We ran hybrid DFT (HSE06) on Cl substituting for P in wurtzite GaP (space group P63mc) (1 in 18) (remark: doubtful: it includes the strain energy of another functional's geometry) and found that its substitution energy is 2.63 eV.
When trigonal Ca1 Cd1 Cs2 I6 (space group P-3m1, No. 164) is calculated with hybrid DFT (HSE06), the lattice constant a is 8.497 Å, the lattice constant c is 7.421 Å, the density is 4.222 g/cm³, the mean distance to the nearest neighbour is 3.264 Å and the shortest distance between two atoms is 3.015 Å.
We ran r2SCAN+SOC on monoclinic Al3 Cu4 Ir3(100) (space group P2/m, No. 10) (16.9 Å film) and found that its work function is 4.62 eV.
When the neutral silver vacancy (V_Ag) in tetragonal Ag1 Pt5 (space group P4/mmm, No. 123) (24-atom cell, Pt-rich) is calculated with r2SCAN+SOC (remark: doubtful: it includes the strain energy of another functional's geometry), the formation energy is 1.40 eV.
When a thin film exposing the (10-10) face of Ca2 Ga6 Y1 (about 13 Å thick ({11-20} on the underlying hexagonal axes)) is calculated with hybrid DFT (HSE06), the work function is 4.19 eV.
When a substitutional platinum impurity at the palladium site (Pt_Pd) (next to 4 Nb and 8 Pd) in tetragonal Nb1 Pd6 Sc1 (space group P4/mmm, No. 123) (1 in 24) is calculated with DFT (r2SCAN), the substitution energy is -0.48 eV.
We ran r2SCAN+D3(BJ) on hexagonal Te2 Ti1 (space group P6_3mc, No. 186) and found that its calculated band gap is 0.00 eV. Experiment gives Te2 Ti1 (P-3m1) a band gap of 0 eV (metallic, no gap).
We ran DFT (r2SCAN) on monoclinic Fe4 Nb1 P4 Zr3 (space group Pm, No. 6) and found that its density of states within about 0.4 eV of the Fermi level is 0.614 states/eV per atom, its shear modulus (Hill average) is 134.3 GPa, its Young's modulus (Hill average) is 335.3 GPa, its energy of mixing from ZrFeP and NbFeP in the Pnma structure is 2.960 meV/atom, its Poisson's ratio (Hill average) is 0.248 and its longitudinal speed of sound in a polycrystal is 7.399 km/s.
We ran r2SCAN+rVV10 on N substituting for C (next to 3 Si and 1 Ti) in NbTi2Si2C5 (space group P3m1) (1 in 15) and found that its substitution energy is -1.29 eV.
When the (001) surface of CaRuO3 (space group Pnma) (7.9 Å film) is calculated with DFT (r2SCAN) (remark: doubtful: the result may have an error that comes from the set-up or the analysis), the largest spin moment on one atom is 1.253 μB.
We ran DFT (r2SCAN) on Co4Hf2Si3Ge (space group Amm2) and found that its volume is 13.3 Å³ per atom.
When rhombohedral Co1 Ir2 Pt1(11-20) (space group R3m, No. 160) (8.1 Å film) is calculated with vdW-DF2, the net magnetic moment is 0.48 μB per atom.
We ran BLYP on trigonal La2 O6 U1(11-20) (space group P-3m1, No. 164) (5.9 Å film) and found that its surface energy is 0.50 J/m².
When a substitutional sodium impurity at the strontium site (Na_Sr) in double perovskite Sr2AlTaO6 (space group Fm-3m, No. 225) (1 in 8) is calculated with DFT (r2SCAN), the lattice constant a is 7.773 Å, the mean distance from the doped site to its 12 nearest neighbours is 2.774 Å and the change in volume per atom is -0.521 %.
We ran MS0 on the (100) surface of Zr2IrPtSi2 (space group Pmn21) (7.8 Å film) and found that its density of states within about 0.2 eV of the Fermi level is 0.674 states/eV per atom.
When the (110) surface of CsRbAuP (space group Ama2) (12.2 Å film) is calculated with DFT (r2SCAN), the surface energy is 0.47 J/m².
We ran hybrid DFT (HSE06) on PbSbO2I (space group P21/m) (remark: doubtful: it includes the strain energy of another functional's geometry) and found that its formation energy is -1.11 eV per atom.
When a substitutional nitrogen impurity at the oxygen site (N_O) in tetragonal Ca1 Cu1 O2 (space group P4/mmm, No. 123) (1 in 16) is calculated with DFT-PBEsol, the substitution energy is 4.36 eV.
We ran DFT-PBEsol on tetragonal Pd1 Zn3(100) (space group I4/mmm, No. 139) (9.2 Å film) and found that its work function is 4.51 eV.
We ran vdW-DF2 on monoclinic Au1 La4 Ru1(001) (space group C2/c, No. 15) (12.2 Å film) (remark: doubtful: it includes the strain energy of another functional's geometry) and found that its surface energy is 0.95 J/m².
When a neutral Ti vacancy in TiP2S6 (space group R3) (36-atom cell) is calculated with DFT (LDA), the calculated widest gap near the Fermi level is 1.094 eV and the calculated gap between filled and empty levels is 0.000 eV.
We ran DFT-PBEsol on the (100) surface of PdF4 (space group Fdd2) (11.5 Å film) and found that its surface energy is 0.90 J/m².
When tetragonal Pt5 Rh1(110) (space group P4/mmm, No. 123) (7.8 Å film) is calculated with DFT-PBEsol (remark: doubtful), the density of states within about 0.2 eV of the Fermi level is 1.747 states/eV per atom.
When a substitutional gadolinium impurity at the yttrium site (Gd_Y) (4-fold site) in tetragonal Si2 Y3 (space group P4/mbm, No. 127) (1 in 18) is calculated with HISS, the density of states within about 0.4 eV of the Fermi level is 0.507 states/eV per atom, the spin polarisation near the Fermi level is 19.86 %, the net spin moment of the cell is 11.69 μB and the largest spin moment on one atom is 7.368 μB.